DFT results

Ca3BiPAs2 (P-6m2) was studied in MACE-MPA-0 (machine-learned potential), where its formation enthalpy equals -0.55 eV/atom. Pb3ZrTi2O9 (P4mm) was studied in DFT-PBE, where its length of lattice vector a equals 3.919 Å, its c lattice constant equals 14.08 Å, its crystal density equals 7.317 g/cm³, its nearest-neighbor distance averaged over all atoms equals 2.034 Å, its shortest O–X distance (X in the first shell) equals 1.742 Å and its largest O–ligand distance in the first coordination shell equals 2.074 Å. Within DFT-PBEsol, Sr2AlNbO6 (P4/mmm) is found to have a computed energy band gap of 0.50 eV. In the lab, unstrained Se (trigonal, P3121) shows a highest zone-centre phonon of 29.5 meV (A1 mode, Raman). Within PBEsol+D3, gray selenium (Se) (-1.6% (0001) biaxial strain) (remark: without LO-TO splitting) is found to have a top zone-centre optical mode of 198 cm^-1. Cd2Zn2S3Se (P3m1) was studied in MACE-MPA-0 (machine-learned potential), where its elastic stiffness constant C44 equals 15.50 GPa, its Poisson's ratio (Voigt–Reuss–Hill average) equals 0.338, its longitudinal sound speed in the polycrystalline material equals 4.217 km/s, its isotropic aggregate V_S equals 2.087 km/s and its elastic Debye temperature θ_D equals 241.4 K. Cr2NbN3 (Immm) was studied in vdW-DF-cx, where its atomic volume equals 9.4 A^3/atom. Within mBJ, orthorhombic NaH2N (ε_[001] = +1.5%, uniaxial) (remark: doubtful) is found to have a directionally averaged hole effective mass (harmonic mean) of 3.711 m₀. CrSb2F12 (P-1) was studied in DFT (LDA), where its magnetic moment per atom equals 0.27 μB/atom. Within DFT-PBEsol, Al5BN3P3 (Cm) (external pressure of 3 GPa) is found to have an atomic volume of 13.5 A^3/atom. Within DFT-PBE, LiHfZr2 (Pmm2) (external pressure of 6 GPa) is found to have an electronic DOS in a window of about ±0.2 eV centered on the Fermi energy of 1.125 states/eV per atom and an average electron speed at the Fermi level of 2.656 10⁵ m/s. NaBa2LaTi4O12 (P4/mmm) was studied in SevenNet-0 (machine-learned potential) (remark: without LO-TO splitting), where its top zone-centre optical mode equals 781 cm^-1. Within DFT-r2SCAN, SnCSi2O8 (Cmmm) is found to have a directionally averaged hole effective mass (harmonic mean) of 1.811 m₀. Within DFT-r2SCAN, CdHgZn2S4 (P3m1) (+3% biaxial strain in the (0001) plane) is found to have a length of lattice vector a of 4.089 Å, a c lattice constant of 25.87 Å, a crystal density of 5.071 g/cm³, a nearest-neighbor distance averaged over all atoms of 2.419 Å, a shortest Cd–X distance (X in the first shell) of 2.529 Å and a largest Cd–ligand distance in the first coordination shell of 2.550 Å. A sheet of GeSb2Se2Te2 was studied in TPSS (remark: doubtful), where its ionisation energy equals 5.72 eV. Within PET-OMAD-S (machine-learned potential), Ge2SSe (R-3m) (remark: without LO-TO splitting) is found to have a top zone-centre optical mode of 187 cm^-1. Within DFT-PBEsol, rock-salt SrSe (+2% (001) biaxial strain) (remark: doubtful) is found to have a conduction-band effective mass of 0.39 m₀. Within DFT-PBE, Ru2Pb3 (P-4c2) (remark: doubtful: it includes the strain energy of another functional's geometry) is found to have a formation enthalpy of 0.30 eV/atom. In experiments on Al0.5In0.5N (alloy, wurtzite, P63mc), the optical gap is 2.56 eV (film, sputtered on sapphire, degenerate n-type 10^20-10^21 cm-3, Burstein-Moss shifted). Within B3LYP, InAlN2 (P3m1) (external pressure of 3 GPa) is found to have a computed lowest direct band-gap energy E_dir of 2.490 eV. Within PET-MAD-S 1.6 (machine-learned potential), GeSiN2O (Cm) is found to have an atomic volume of 12.7 A^3/atom. Experiment gives Ge (Fd-3m) a highest zone-centre phonon of 300 cm⁻¹ (at room temperature, by Raman spectroscopy, on intrinsic Ge). Within PET-OMat-S (machine-learned potential), β-tin Ge (I41/amd) (remark: without LO-TO splitting) is found to have a top zone-centre optical mode of 161 cm^-1. Within PBE+D3(BJ), AlGaAsP (Pmm2) (+2.4% biaxial strain in the (010) plane, other dimensions held) is found to have a directionally averaged hole effective mass (harmonic mean) of 0.205 m₀. A two-dimensional crystal of SnZnSSe (uniaxial strain ε_yy = -1%, y in-plane and ⊥ shortest lattice vector) was studied in DFT-PBEsol, where its strain energy per atom equals 0.145 meV/atom and its uniaxial membrane stress (negative in compression) equals -0.069 N/m. Within AM05, Li6CoMnN4 (I222) (remark: doubtful: it includes the strain energy of another functional's geometry) is found to have a formation enthalpy of -0.45 eV/atom. SrCuOTe (Cmcm) was studied in DFT-PBEsol, where its electronic DOS in a window of about ±0.2 eV centered on the Fermi energy equals 0.523 states/eV per atom.